Compound; Space group; Case; Theory; Remark; Result; expt.
Ca3Co5O10; P1; -; r2SCAN+U; the magnetic order is undecided; "maximum magnetic moment on an individual atom 0.88 Bohr magnetons; saturation magnetization 0.06 T; magnetic energy difference ΔE = E_other − EFM (lowest-energy other order) 0.0 meV per magnetic atom"; -
HfTi2N3Cl3; Pmmn; -; hybrid DFT (HSE06); -; computed direct gap Eg^dir 1.97 eV; -
Tm3Cu4Ge4; Immm; -; DFT (PBE); -; E_f -0.6 eV atom⁻¹; -
FePt3; I4/mmm; -; DFT (r2SCAN); -; "energy of antiparallel relative to parallel spins with identical cell and atomic positions 93.7 meV per magnetic atom; change in E_AFM − EFM per 1% volume expansion 1.40 meV per magnetic atom; relative volume excess of the ferromagnetic state over the antiparallel spin state 0.16 %; moment magnitude with parallel spin alignment relative to that with antiparallel alignment 1.24"; -
W2ReOsB2; Fmm2; -; DFT (r2SCAN); -; "crystal density 17.99 g/cm^3; energy above the convex hull of competing phases 105 meV per atom; cohesive energy 7.51 eV atom⁻¹; density of states at the Fermi level 0.40 per eV per atom"; -
Ti3VC2Sb2; P3m1; -; DFT (r2SCAN); -; E_f -0.7 eV atom⁻¹; -
RbMgAuS2; Cmme; -; HSEsol; -; net magnetic moment μ 0.0 μ_B/atom; -
lanarkite-type Pb2O(SeO4); -; -; r2SCAN+rVV10; -; net magnetic moment μ 0.0 μ_B/atom; -
FeSi; Pm-3m; -; the RPA on formation and cohesion (on PBEsol's orbitals); -; "RPA energy of formation ΔEf -0.28 eV atom⁻¹; RPA atomization energy per atom 4.50 eV atom⁻¹"; FeSi (P213): formation enthalpy -80.33 kJ/mol (298 K)
KScO2; I-42d; -; DFT (r2SCAN); -; volume 18 A^3/atom; -
Ag2TiF7; P21; -; r2SCAN+U; -; energy above the convex hull of competing phases 3 meV per atom; -
Rh8B; Cmcm; -; DFT (r2SCAN); -; "crystal density 11.87 g/cm^3; cohesive energy 5.59 eV atom⁻¹; density of states at the Fermi level 1.277 per eV per atom"; -
Sr3Fe2O5F2; I4/mmm; -; r2SCAN+U; -; computed Eg 2.6 eV; -
Lu2Se3; Pnma; -; r2SCAN+rVV10; -; E_f -2.0 eV atom⁻¹; -
MnTeO4; P21/c; -; PBE+U; -; net magnetic moment μ 0.0 μ_B/atom; -
NaP; P21/c; -; DFT (r2SCAN); -; net magnetic moment μ 0.0 μ_B/atom; -
RbTa(PO4)2; C2/m; -; DFT (r2SCAN); -; computed Eg 4.0 eV; -
Ta2VCAs; Cmcm; -; DFT (r2SCAN); -; E_f -0.6 eV atom⁻¹; -
sphalerite ZnSe; -; -; hybrid DFT (HSE06); -; computed Eg 2.4 eV; band gap 2.58 eV (sphalerite, at Γ)
TaVGa; Cmcm; -; DFT (r2SCAN); -; net magnetic moment μ 0.0 μ_B/atom; -
MoNiAs2; P63/mmc; no spin; DFT (r2SCAN); -; E_f -0.3 eV atom⁻¹; -
Fe2OCl4; Cmc21; -; r2SCAN+U+rVV10; -; net magnetic moment μ 0.0 μ_B/atom; -
orthorhombic NaBF4; -; -; DFT (r2SCAN); -; r2SCAN (∂p/∂T)_V at room temperature 3.86 MPa/K; -
tetragonal Ni3P; -; -; DFT (PBE); -; volume 11 A^3/atom; volume 10.98 Å³/atom (diffraction)
TmHfNi4; F-43m; -; DFT (r2SCAN); -; volume 14 A^3/atom; -
YF3; P63/m; -; hybrid DFT (HSE06); -; E_f -4.3 eV atom⁻¹; YF3 (orthorhombic, Pnma): formation enthalpy -1718 kJ/mol
Pa2Ru3Os2B4; Fmmm; -; DFT (r2SCAN); -; E_f -0.5 eV atom⁻¹; -
ScAlGe; Cmcm; -; DFT (r2SCAN); -; "crystal density 4.48 g/cm^3; energy above the convex hull of competing phases -23 meV per atom; cohesive energy 4.47 eV atom⁻¹; density of states at the Fermi level 0.31 per eV per atom"; -
La2Al3GeH2; P1; element: H; DFT (r2SCAN); -; "average hydrogen binding energy Eb 0.30 eV atom⁻¹; relative volume increase over the lattice with all hydrogen extracted -0.1 %; energy above competing phases after complete H removal 0.0 meV per atom; unsigned volumetric swelling due to its hydrogen content 0.1 %; average binding energy per H atom 0.30 eV"; -
KSnBr5; R32; -; r2SCAN+rVV10; -; net magnetic moment μ 0.0 μ_B/atom; -
Li10Ge5IrO18; P1; -; DFT (r2SCAN); -; computed direct gap Eg^dir 0.47 eV; -
rock-salt ZrAs; -; -; the RPA on formation and cohesion (on PBEsol's orbitals); -; RPA atomization energy per atom 5.59 eV atom⁻¹; -